Simulation summary

calcite-type MgCO3
functional: PET-OMat-S (machine-learned potential)
volume: 9.6 Å³/atom
measured: volume 9.31 Å³/atom (diffraction)

Ca2LiNaAsP [Pm], 2/2 superlattice
functional: PET-OMat-S (machine-learned potential)
volume: 25.4 Å³/atom